First-principles data

Hf4C2AsTe (space group P-6m2) / HSEsol / mean atomic volume: 16 Å³/atom
delafossite AgAlO2 (space group R-3m), -0.75% uniaxial strain along [1-100] / GGA-PBEsol / computed bandgap energy: 1.5 eV [expt.: unstrained AgAlO2 (3-layer polytype, R-3m): band gap = 3.2 eV (powder, diffuse reflectance)]